Simulation summary

HISS run on Fe₂HfO₆Pb (space group Amm2, #38) (remark: not the ground state) finished: calculated maximum bandgap in the neighbourhood of the Fermi energy = 2.844 eV, calculated occupied-unoccupied gap = 2.844 eV, highest spin magnetic moment among all atomic sites = 4.020 μB
mBJ run on silver aluminum selenide (space group R3̄m, #166), neutral antisite Se on the Al sublattice, 28-atom cell finished: calculated maximum bandgap in the neighbourhood of the Fermi energy = 1.408 eV, calculated occupied-unoccupied gap = 0.000 eV; vs experiment: undoped AgAlSe2 (I-42d): band gap 2.55 eV
DFT-r2SCAN run on Al₄Ga₃P₇ (space group Imm2, #44), Sn substituting for Al (site 1 of 2), 1 in 8 finished: calculated maximum bandgap in the neighbourhood of the Fermi energy = 1.548 eV, calculated occupied-unoccupied gap = 0.000 eV
DFT-HSE06 run on potassium magnesium chloride (space group P4/mbm, #127), neutral Cl vacancy (2-fold site), 40-atom cell finished: calculated maximum bandgap in the neighbourhood of the Fermi energy = 4.380 eV, calculated occupied-unoccupied gap = 1.041 eV, total spin moment ms of the cell = 1 μB, highest spin magnetic moment among all atomic sites = 0.059 μB